Calculated properties

orthorhombic InVO₄ (space group No. 63) was studied in AM05, where its volume equals 13.8 Å³ per atom. In the lab, it shows a volume of 13.53 Å³/atom (diffraction).
rhombohedral HfZrSnSe₆ (space group No. 146) was studied in HSE06+D3(BJ), where its volume equals 24.4 Å³ per atom.